Crystal; Space group; System; Method; Remark; Result; measured
ZrCo2Be; R-3m; non-spin-polarized; GGA-PBE; -; B_0 121 GPa; -
Ac2MnPtO6; P21/c; -; r2SCAN+U; -; magnetic moment per atom 0.00 μ_B/atom; -
NpNiB4; P4/mmm; -; r²SCAN; -; "ρ 9.42 g/cm3; ΔE vs. competing phases -28 meV/atom; cohesive energy per atom 6.19 eV per atom; density of states at the Fermi level 0.34 per eV per atom"; -
KAu2CrF6; P-31m; -; r2SCAN+U; -; "ρ 4.80 g/cm3; ΔE vs. competing phases 321 meV/atom"; -
Tl2MoCl6; I4/mmm; -; r2SCAN+U+rVV10; -; atomic volume 26.0 A^3/atom; -
CuBS3; Cc; -; HSE; -; theoretical smallest direct gap 1.59 eV; -
Sr2TlGa; Fm-3m; -; r²SCAN; -; atomic volume 31.4 A^3/atom; -
CsInO2; P4/nmm; -; r²SCAN; -; "ρ 5.71 g/cm3; ΔE vs. competing phases 53 meV/atom; cohesive energy per atom 3.82 eV per atom"; -
MgPdAl; Pnma; -; r²SCAN; -; "ρ 5.23 g/cm3; ΔE vs. competing phases 16 meV/atom; cohesive energy per atom 3.78 eV per atom; density of states at the Fermi level 0.33 per eV per atom"; -
Zn2Ti3O8; P4332; -; r²SCAN; -; formation energy -2.82 eV per atom; -
V2RhB2; Cmmm; -; r²SCAN; -; formation energy -0.71 eV per atom; -
KBiTe2; I4/mcm; -; r2SCAN+rVV10; -; magnetic moment per atom 0.00 μ_B/atom; -
CrNiP8; P-31c; -; GGA-PBE; -; formation energy -0.25 eV per atom; -
Hg2SO4; P2/c; -; GGA-PBE; -; atomic volume 18.5 A^3/atom; volume = 16.61 Å³/atom (diffraction)
HoRhIn; P-62m; -; r²SCAN; 4f levels left out; "average binding energy E_b of H in the voids of the host lattice 0.61 eV per atom; volume increase of the H-filled structure relative to the unfilled host 2.0 %; incorporated H content x (atoms/f.u.) 0.67; decomposition energy after filling with hydrogen (negative if stable) -10 meV/atom; average binding energy E_b of the hydrogen filling the structure 0.61 eV"; -
Cs3LaBi2; Ibam; -; HSE; -; theoretical smallest direct gap 1.09 eV; -